Measurements on InP (F-43m) find a = 5.869 Å (cubic) and a density of 4.79 g/cm³ (300 K). Within HSE06, InP is found to have a lattice constant a of 5.902 Å, a density of 4.711 g/cm³, a mean distance to the nearest neighbour of 2.555 Å, a shortest distance from In to its first shell of neighbours of 2.555 Å and a longest distance from In to its first shell of neighbours of 2.555 Å.
Ga$_2$BP$_3$ (space group Cmc2$_1$) (uniaxial strain ε = +0.75% along [010]) was studied in r2SCAN, where its lattice constant a equals 10.87 Å, its lattice constant b equals 6.326 Å, its lattice constant c equals 5.947 Å, its density equals 3.951 g/cm³, its mean distance to the nearest neighbour equals 2.110 Å and its shortest distance from P to its first shell of neighbours equals 1.987 Å.
Experiment gives unstrained LaAlO3 (R-3c) a = 5.365, c = 13.111 Å (neutron powder diffraction). Experiment gives unstrained LaAlO3 (pseudocubic perovskite, R-3c) a density of 6.51 g/cm³ (single crystal, 298 K). Within r2SCAN, rhombohedral perovskite LaAlO$_3$ (uniaxial strain ε = +1.6% along [0001]) is found to have a lattice constant a of 5.353 Å, a lattice constant c of 13.32 Å, a density of 6.448 g/cm³, a mean distance to the nearest neighbour of 2.032 Å, a shortest distance from O to its first shell of neighbours of 1.909 Å and a longest distance from O to its first shell of neighbours of 1.909 Å.
Experimentally, TiNiGe (Pnma) has a = 6.244, b = 3.747, c = 7.147 Å (powder, experimental cell quoted from ICSD 53862, on the paper's own axes) and a density of 7.11 g/cm³ (NiTiSi type, 293 K, X-ray density, X-ray diffraction). TiNiGe (space group Pnma) was studied in r2SCAN, where its lattice constant a equals 6.232 Å, its lattice constant b equals 3.724 Å, its lattice constant c equals 7.098 Å, its density equals 7.225 g/cm³ and its mean distance to the nearest neighbour equals 2.437 Å.
Within r2SCAN, MgCd$_2$S$_3$ (space group P$\bar{3}$m1) is found to have a lattice constant a of 3.802 Å, a lattice constant c of 9.332 Å, a density of 4.907 g/cm³ and a mean distance to the nearest neighbour of 2.674 Å.
Within r2SCAN+D3(BJ), ZrSHCl (space group R3m) (uniaxial strain ε = -2.4% along [1$\bar{1}$00]) is found to have a lattice constant a of 3.440 Å, a lattice constant c of 19.23 Å, a density of 3.976 g/cm³, a mean distance to the nearest neighbour of 2.275 Å, a shortest distance from Cl to its first shell of neighbours of 2.598 Å and a longest distance from Cl to its first shell of neighbours of 2.698 Å.
BaAg$_3$Ga (space group I4mm) was studied in PBEsol, where its lattice constant a equals 4.791 Å, its lattice constant c equals 10.09 Å, its density equals 7.613 g/cm³ and its mean distance to the nearest neighbour equals 2.764 Å.
Experiment gives Ag2ZnSiS4 (monoclinic, Pc) a density of 4.366 g/cm³ (calculated from X-ray cell). Within HSE06, Ag2ZnSiS4 (space group I-4) is found to have a lattice constant a of 5.721 Å, a lattice constant c of 10.30 Å, a density of 4.308 g/cm³, a mean distance to the nearest neighbour of 2.273 Å, a shortest distance from Ag to its first shell of neighbours of 2.552 Å and a longest distance from Ag to its first shell of neighbours of 2.602 Å.
Cs$_3$TaSe$_2$Po$_2$ (space group Fmm2) was studied in PBEsol (remark: doubtful), where its lattice constant a equals 11.76 Å and its lattice constant b equals 13.27 Å.
Hf$_3$SSe$_4$Te (space group P3m1) (uniaxial strain ε = +0.5% along [11$\bar{2}$0]) was studied in r2SCAN+D3(BJ), where its lattice constant a equals 3.763 Å, its lattice constant c equals 18.79 Å, its density equals 7.267 g/cm³, its mean distance to the nearest neighbour equals 2.661 Å, its shortest distance from Te to its first shell of neighbours equals 2.867 Å and its longest distance from Te to its first shell of neighbours equals 2.871 Å.
LuInSe2 (space group R3m) was studied in r2SCAN, where its lattice constant a equals 4.031 Å, its lattice constant c equals 23.53 Å, its density equals 6.738 g/cm³ and its mean distance to the nearest neighbour equals 2.925 Å.
AuAgIn4 (space group P4/mmm) was studied in r2SCAN, where its lattice constant a equals 4.638 Å, its lattice constant c equals 6.643 Å, its density equals 8.878 g/cm³, its mean distance to the nearest neighbour equals 2.850 Å and its mean distance from In to its 4 nearest neighbours equals 2.853 Å.
GaAl$_2$N$_3$ (space group Imm2) (under biaxial strain of +1% in the (001) plane) was studied in r2SCAN, where its lattice constant a equals 3.153 Å, its lattice constant b equals 9.458 Å, its lattice constant c equals 4.361 Å, its density equals 4.232 g/cm³, its mean distance to the nearest neighbour equals 1.902 Å and its shortest distance from N to its first shell of neighbours equals 1.890 Å.
Within r2SCAN, SrRhAl$_4$Si$_2$ (space group P4/mmm) is found to have a lattice constant a of 4.202 Å, a lattice constant c of 8.318 Å, a density of 4.010 g/cm³ and a mean distance to the nearest neighbour of 2.571 Å.
Within PBEsol, In3SbSe2 (space group I4/mmm) is found to have a lattice constant a of 4.183 Å, a lattice constant c of 17.45 Å, a density of 6.790 g/cm³, a mean distance to the nearest neighbour of 2.839 Å, a shortest distance from In to its first shell of neighbours of 2.780 Å and a longest distance from In to its first shell of neighbours of 2.980 Å.
Within r2SCAN, Ga$_2$AlN$_3$ (space group I$\bar{4}$m2) (under biaxial strain of -2.25% in the (110) plane) is found to have a lattice constant a of 3.158 Å, a lattice constant c of 13.05 Å, a density of 5.325 g/cm³, a mean distance to the nearest neighbour of 1.907 Å, a shortest distance from Al to its first shell of neighbours of 1.881 Å and a longest distance from Al to its first shell of neighbours of 1.881 Å.
Within PBEsol, CdHg3S3Se (space group R3m) is found to have a lattice constant a of 4.199 Å, a lattice constant c of 41.16 Å, a density of 7.051 g/cm³ and a mean distance to the nearest neighbour of 2.553 Å.
Within r2SCAN, Y$_2$ScPt$_6$Pd$_3$ (space group C2/m) (under biaxial strain of -1.5% in the (010) plane) is found to have a lattice constant a of 9.854 Å, a lattice constant b of 5.788 Å, a lattice constant c of 6.918 Å, a density of 14.42 g/cm³, a mean distance to the nearest neighbour of 2.791 Å and a shortest distance from Y to its first shell of neighbours of 2.827 Å.
Within r2SCAN, Hf$_3$ZrC$_2$N$_2$ (space group Pmm2) is found to have a lattice constant a of 3.256 Å, a lattice constant b of 4.590 Å, a lattice constant c of 6.530 Å, a density of 11.55 g/cm³ and a mean distance to the nearest neighbour of 2.274 Å.
Measurements on Ti2AlC (P63/mmc) find a = 3.06, c = 13.62 Å (H phase, Cr2AlC type) and a density of 4.1 g/cm³ (211 MAX phase). 211 MAX phase Ti$_2$AlC was studied in r2SCAN, where its lattice constant a equals 3.055 Å, its lattice constant c equals 13.72 Å, its density equals 4.037 g/cm³ and its mean distance to the nearest neighbour equals 2.299 Å.
Al2In2PAs3 (space group C2/m) was studied in PBEsol, where its lattice constant a equals 12.80 Å, its lattice constant b equals 3.806 Å, its lattice constant c equals 6.573 Å, its density equals 5.678 g/cm³, its mean distance to the nearest neighbour equals 2.624 Å and its β of the conventional cell equals 99.86 °.
Within PBEsol, AuAg (space group Pmma) is found to have a lattice constant a of 4.761 Å, a lattice constant b of 2.828 Å, a lattice constant c of 4.996 Å, a density of 15.05 g/cm³ and a mean distance to the nearest neighbour of 2.828 Å.
ordered Ge$_{0.5}$Si$_{0.5}$C (space group P$\bar{4}$m2) (under biaxial strain of +2% in the (001) plane) was studied in r2SCAN, where its lattice constant a equals 3.220 Å, its lattice constant c equals 4.397 Å, its density equals 4.545 g/cm³, its mean distance to the nearest neighbour equals 1.932 Å, its shortest distance from Ge to its first shell of neighbours equals 1.986 Å and its longest distance from Ge to its first shell of neighbours equals 1.986 Å.
MoW$_2$N$_6$ (space group C222) was studied in r2SCAN, where its lattice constant a equals 5.807 Å, its lattice constant b equals 10.04 Å, its lattice constant c equals 6.384 Å, its density equals 4.888 g/cm³, its mean distance to the nearest neighbour equals 1.839 Å and its shortest distance from Mo to its first shell of neighbours equals 1.835 Å.